1. Na2MnS2 [Ibam, no. 72]: PBEsol+SOC (remark: not the ground state) magnetic moment 1.00 μB per atom
2. Y4Co4InGa [C2, no. 5], moments aligned ferromagnetically: LDA magnetic moment 0.00 μB per atom
3. MnPd2Al4 [R-3m]: r2SCAN+rVV10 magnetic moment 0.50 μB per atom
4. GdNi4In [F-43m, no. 216], at the lattice parameters of UNi4In: PBEsol+U magnetic moment 1.16 μB per atom; vs measured: unstrained GdNi4In (F-43m): saturation moment per atom 1.15 μB (powder, 2 K, SQUID magnetometry)